RuH3 (space group R-3c) (at 12 GPa) was studied in DFT (PBE), where its density of electronic states g(E) within roughly 0.2 eV on either side of the Fermi level equals 0.218 states/eV per atom and its maximum local spin moment equals 0.000 Bohr magnetons.
SiC (space group P63/mmc) was studied in DFT (PBEsol) (remark: doubtful: it includes the strain energy of another functional's geometry), where its structural energy difference relative to the P63mc form equals 707.4 meV per atom.
AsSbSeTe$_{2}$ (space group No. 44) was studied in rev-vdW-DF2, where its density of electronic states g(E) within roughly 0.2 eV on either side of the Fermi level equals 0.600 states/eV per atom.
Within PBE+U, GdNiP$_{2}$Tm (space group No. 186) is found to have a volume per atom of 19.1 Å³/atom.
Within SevenNet-l3i5 (machine-learned potential), O$_{6}$RuSr$_{2}$Zr (space group No. 123) is found to have a Hill shear modulus of 76.54 GPa, an E$_{Hill}$ of 199.1 GPa, a C$_{11}$ of 270.7 GPa, a C$_{12}$ of 153.2 GPa, a C$_{13}$ of 90.59 GPa and a C$_{33}$ of 291.5 GPa.
Within DFT-LDA, As$_{2}$Be$_{2}$Cu (space group No. 164) is found to have a volume per atom of 13.7 Å³/atom.
Within GFN1-xTB (tight binding), Ga4AlAs5 (space group I-4) is found to have a volume per atom of 23.5 Å³/atom.
Within revPBE, indium(III) nitride (space group No. 187) (WC-type starting geometry) is found to have a density of electronic states g(E) within roughly 0.2 eV on either side of the Fermi level of 0.165 states/eV per atom and a mean carrier speed at the Fermi energy of 3.939 10⁵ m/s.
gallium(III) arsenide (space group No. 186) (keeping the InAs lattice) was studied in PET-OMAD-S (machine-learned potential), where its Hill shear modulus equals 27.77 GPa, its E$_{Hill}$ equals 57.10 GPa, its C$_{11}$ equals 58.62 GPa, its C$_{12}$ equals 3.57 GPa, its C$_{13}$ equals -1.60 GPa and its C$_{33}$ equals 63.45 GPa. Measurements on unstrained GaAs (F-43m) find a shear modulus of 46.6 GPa and a Young's modulus of 117 GPa.
Within DFT (PBEsol), H4CuO2Cl2 (space group C2/m) (remark: not the ground state) is found to have an average nearest-neighbor distance at the 2-coordinate Cu site of 1.908 Å.
Within DFT (PBEsol), VNbS4 (space group Cmmm) is found to have a volume per atom of 18.2 Å³/atom.
InAlPAs (space group P3m1) was studied in GW (G₀W₀@LDA), where its calculated minimum direct energy gap equals 0.861 eV.
C$_{3}$Ge$_{2}$Sn (space group No. 44) (keeping the SnSi$_{2}$C$_{3}$ lattice) was studied in DFT (PBEsol), where its low-frequency dielectric constant equals 11.1.
CdMg$_{3}$O$_{4}$ (space group No. 115) was studied in GW (G₀W₀@PBEsol), where its calculated minimum direct energy gap equals 3.225 eV.
AuSiAs (space group F-43m) (on the lattice of NiSiAs) was studied in DFT (PBEsol), where its mean nearest-neighbor separation equals 2.438 Å and its average nearest-neighbor distance at the 8-coordinate Au site equals 2.438 Å.
A sheet of TiVZrS6 was studied in revPBE, where its WF equals 5.65 eV.
Co$_{4}$GeSi$_{3}$ (space group No. 146) (under biaxial strain of -2.25% in the (0001) plane) was studied in PET-OMAD-S (machine-learned potential), where its total energy per atom referenced to zero strain equals 14.02 meV per atom and its average in-plane normal stress (+ tensile, − compressive) equals -9.566 GPa.
Within r²SCAN+rVV10, cubic antiperovskite Ca$_{3}$OPb ([110] axis strained uniaxially by -1%) is found to have a volume per atom of 22.5 Å³/atom. Experiment gives unstrained Ca3OPb (Pm-3m) a volume of 22.77 Å³/atom (diffraction).
Ga$_{3}$N$_{6}$Sc$_{2}$Y (space group No. 156) was studied in GLLB-SC, where its calculated VBM–CBM gap equals 2.19 eV.
InAlSb2 (space group Pmn21) (-0.75% biaxial strain in the (100) plane) was studied in DFT (PBEsol), where its longest In–X distance (X = first-shell neighbor) equals 2.810 Å and its strain perpendicular to the (100) plane equals 0.564 %.
BaAl2Te4 (space group I422) was studied in rev-vdW-DF2, where its bulk modulus K equals 26 GPa.
Within SevenNet-l3i5 (machine-learned potential), MnP-type FeAs (space group Pnma) (+0.75% biaxial strain in the (100) plane) is found to have a total energy per atom referenced to zero strain of 0.402 meV per atom and an average in-plane normal stress (+ tensile, − compressive) of 0.576 GPa.
rock-salt LiCl (space group Fm-3m) was studied in MACE-MPA-0 (machine-learned potential), where its Hill shear modulus equals 21.76 GPa, its E$_{Hill}$ equals 55.26 GPa, its C$_{11}$ equals 61.72 GPa, its C$_{12}$ equals 29.07 GPa, its C$_{44}$ equals 26.39 GPa and its Poisson's ratio ν$_{H}$ in the Hill approximation equals 0.270. In experiments on it, the shear modulus is 19.23 GPa (rock salt, 295 K, Hill average of measured single-crystal constants, ultrasonic pulse), the Young's modulus is 47.97 GPa (NaCl structure, polycrystal, 298 K, Voigt-Reuss-Hill average of single-crystal constants, from single-crystal elastic constants), the C11 is 49.4 GPa (single crystal, 300 K), the C12 is 22.8 GPa (rock-salt, single crystal, 298 K), the C44 is 24.9 GPa (rock salt, single crystal) and the Poisson's ratio is 0.245 (298 K).
Within PET-OMat-S (machine-learned potential), Li2Pt7Pd7 (space group C2) (+1.5% biaxial strain in the (001) plane) is found to have a volume per atom of 15.3 Å³/atom.
Within SevenNet-0 (machine-learned potential), Ga$_{3}$Ge$_{2}$InS$_{8}$ (space group No. 21) is found to have a lowest optical phonon frequency at Γ (imaginary shown as negative) of -191.2 cm-1.
Within PBE0@PBE, GeO$_{8}$SiSn$_{2}$ (space group No. 5) is found to have a calculated minimum direct energy gap of 5.215 eV.
BaSb2 (space group P6/mmm) was studied in DFT (PBEsol), where its formation enthalpy equals -0.68 eV/atom.
Si2GeO6 (space group C222) (+3% biaxial strain in the (001) plane, other dimensions held) was studied in DFT (PBE), where its average in-plane normal stress (+ tensile, − compressive) equals 6.873 GPa.
Ga3As2Sb (space group P3m1) was studied in DFT (PBE), where its length of lattice vector a equals 4.180 Å, its lattice parameter c equals 10.24 Å, its calculated density equals 5.151 g/cc and its mean nearest-neighbor separation equals 2.519 Å.
Within DFT (PBEsol), TiTa5Ru6 (space group P2/m) (at 12 GPa) is found to have a calculated VBM–CBM gap of 0.00 eV.
BrClCu (space group No. 44) was studied in rev-vdW-DF2, where its formation enthalpy equals -0.53 eV/atom.
Within r2SCAN meta-GGA, CMoNbSi (space group No. 156) (P3m1 site ordering, fraction of unlike pairs = 57%) is found to have a density of electronic states g(E) within roughly 0.4 eV on either side of the Fermi level of 0.554 states/eV per atom and an energy measured from that of the P3m1 ordering with an unlike-pair fraction of 14% of -3.796 meV per atom.